Computed values

| Crystal | Space group | Case | Theory | Remark | Result | observed |
|---|---|---|---|---|---|---|
| HgTe (mercury telluride) | P3221, No. 154 | +0.5% biaxial strain in the (0001) plane | SevenNet-0 (machine-learned potential) | - | strain energy per atom 0.121 meV atom⁻¹; average of the two in-plane principal stresses (tension taken as positive) 0.125 GPa | - |
| TiTaO4 (titanium tantalum oxide) | P-4m2, No. 115 | - | PBEsol | - | softest optical mode frequency at q = 0 (negative if unstable) -182.3 cm^-1 | - |
| zinc-blende CdSe | - | -1% biaxial strain in the (001) plane | r2SCAN+rVV10 | - | atomic volume 28.4 A^3/atom | unstrained CdSe (P63mc): volume = 28.05 Å³/atom (diffraction) |
| MoNI | P-6m2, No. 187 | at 1.5 GPa | LDA | - | atomic volume 15.3 A^3/atom | - |
| W4S3Se5 | P3m1, No. 156 | -1% biaxial strain in the (0001) plane | PET-OMat-S+D3(BJ) (machine-learned potential) | - | atomic volume 18.8 A^3/atom | - |
| 21R-SiC | - | +3% uniaxial strain along [0001] | PBEsol | - | hole effective mass mh* harmonically averaged over directions 0.689 m_0; strain energy per atom 14.86 meV atom⁻¹; σ (uniaxial, tension positive) 15.14 GPa | unstrained SiC (6H, P63mc): hole mass = 1 m_e |
| MgGeSn2N4 | C2, No. 5 | - | MACE-MPA-0 (machine-learned potential) | - | atomic volume 15.2 A^3/atom | - |
| GaAl3N4 (gallium aluminum nitride) | R-3m, No. 166 | -0.75% biaxial strain in the (11-20) plane | PBE | - | atomic volume 8.6 A^3/atom | - |
| SnSi7 | Cm | on the lattice of SnGe7 | GFN1-xTB (tight binding) | - | calculated band gap 0.28 eV | - |
| HfZr3Se6S2 | - | 2D sheet | r2SCAN | - | average electron effective mass 0.34 m_0 | - |
| GaAlN2 (gallium aluminum nitride) | P3m1, No. 156 | +2.4% biaxial strain in the (0001) plane | HSE06@PBE | - | calculated direct gap Eg,dir 3.812 eV | - |
| Sn3SiO8 | P2/m, No. 10 | - | PBE | - | calculated direct gap Eg,dir 1.082 eV | - |
| rutile-type ZrO2 | P42/mnm, No. 136 | +1.2% biaxial strain in the (100) plane | r2SCAN | - | strain energy per atom 3.304 meV atom⁻¹; average of the two in-plane principal stresses (tension taken as positive) 3.526 GPa | - |
| InCuPtSn | F-43m | - | PBEsol | - | calculated band gap 0.00 eV | - |
| PtTa2P3F3 | Cm | - | PBE+D3(BJ) | - | mean distance d_avg of the 2 nearest atoms from the Pt site 2.388 angstrom | - |
| MnP-type NiSi | Pnma, No. 62 | -0.5% uniaxial strain along [010] | LDA (VWN) | - | D(E) averaged from about 0.2 eV below to about 0.2 eV above EF 0.257 states/eV per atom | - |
| BaSrZr2S6 (barium strontium zirconium sulfide) | P-6m2, No. 187 | at 0.5 GPa | PBE | - | cell parameter a 6.822 angstrom; c-axis length 6.220 angstrom; crystallographic density Dx 3.973 g/cc; mean NN distance 2.728 angstrom; shortest Ba–neighbor distance in the first coordination shell 3.412 angstrom; distance from Ba to its farthest first-shell neighbor 3.650 angstrom | - |
| LiCuAl2 intermetallic | P-3m1, No. 164 | - | PBE | without LO-TO splitting | highest phonon wavenumber at q = 0 (without LO–TO splitting) 422 cm^-1 | - |
| YSc2Al2N5 (yttrium scandium aluminum nitride) | R3m, No. 160 | - | r2SCAN | - | average electron effective mass 0.33 m_0 | - |
| HfSn3Te8 (hafnium tin telluride) | R-3m, No. 166 | - | MACE-MPA-0 (machine-learned potential) | - | Voigt–Reuss–Hill shear modulus 10.65 GPa; Young's modulus (Voigt–Reuss–Hill average) 27.47 GPa; elastic constant C11 36.02 GPa; elastic constant C12 15.79 GPa; elastic constant C13 13.45 GPa; elastic constant C33 38.37 GPa | - |
| Cd4HgTe5 (cadmium mercury telluride) | I-4, No. 82 | +1% biaxial strain in the (001) plane | PBEsol | - | lattice strain perpendicular to the (001) planes -1.368 % | - |
| Ti3Ag intermetallic | Pm-3m, No. 221 | -2% biaxial strain in the (001) plane | r2SCAN | - | D(E) averaged from about 0.2 eV below to about 0.2 eV above EF 1.645 states/eV per atom; average band velocity magnitude at EF 1.563 10⁵ m/s; maximum site-projected spin moment 0.003 Bohr magnetons | - |
| Ta2NbC3 | Immm | - | r2SCAN | doubtful: it includes the strain energy of another functional's geometry | heat of formation -0.72 eV/atom | - |
| Ga4P3As | R3m, No. 160 | - | r2SCAN | - | calculated band gap 1.62 eV | GaP0.75As0.25 (alloy, F-43m): band gap = 2.12 eV (300 K, indirect, single-crystal epitaxial film, optical measurement) |
| EuFe6Al6 intermetallic | Immm, No. 71 | - | PBE+U | - | net magnetization 0.25 Bohr magnetons per atom | - |
| SnSi5C6 | P3m1, No. 156 | +3% uniaxial strain along [11-20] | PBE | - | calculated direct gap Eg,dir 2.471 eV | - |
| NbTiGeSi3 | C2 | - | revPBE | - | D(E) averaged from about 0.2 eV below to about 0.2 eV above EF 0.273 states/eV per atom | - |
| Ag4PdCuSn2 intermetallic | Pm, No. 6 | -0.75% biaxial strain in the (001) plane | PBEsol | - | distance from Sn to its farthest first-shell neighbor 3.005 angstrom; lattice strain perpendicular to the (001) planes 0.989 % | - |
| Fe5Co4Ni intermetallic | R-3m, No. 166 | +2.25% biaxial strain in the (0001) plane | EAM (force field) | - | strain energy per atom 13.04 meV atom⁻¹; average of the two in-plane principal stresses (tension taken as positive) 7.842 GPa | - |
| InGaP2 | P3m1 | +1.6% biaxial strain in the (0001) plane, other dimensions held | PW91 | - | strain energy per atom 5.849 meV atom⁻¹; average of the two in-plane principal stresses (tension taken as positive) 2.309 GPa | - |
| SrTaP2Cl | Ima2, No. 46 | - | PBEsol | - | atomic volume 22.8 A^3/atom | - |
| In3P2As | P3m1, No. 156 | - | PET-OMat-S (machine-learned potential) | without LO-TO splitting | highest phonon wavenumber at q = 0 (without LO–TO splitting) 307 cm^-1 | - |